* InGaWO6 (P-31c): DFT (r2SCAN) (remark: doubtful) reciprocal of the direction-averaged inverse hole effective mass 2.049 m_0
* SnIn2 (#225): DFT (PBEsol) enthalpy of formation 0.1 eV atom⁻¹
* In4Pb3O9 (#155), fixed Ba3In4O9 cell: DFT (r2SCAN) theoretical Eg 2.2 eV
* SnBeLi2Se4 (#82), under an applied pressure of 0.5 GPa: hybrid DFT (HSE06) volume change -1.234 %
* PbSb2O6-type MnSb2O6: DFT (LDA) magnetic moment 0.6 μB/atom [measured: saturation moment per atom 0.5444 μB (powder, in a saturating field, 2.4 K, pulsed-field magnetisation up to 25 T)]
* FeRb2F5 (#123), +3% [001] uniaxial strain, lateral dimensions fixed: hybrid DFT (HSE06) (remark: doubtful: two programs disagree under PBEsol) theoretical Eg 4.7 eV
* Sn2FeZr4Hf2 (#38): DFT (r2SCAN) ΘD (elastic) 311.3 K
* Al2MnBa2O6 (#166): DFT (PBEsol) maximum local spin moment 4.319 Bohr magnetons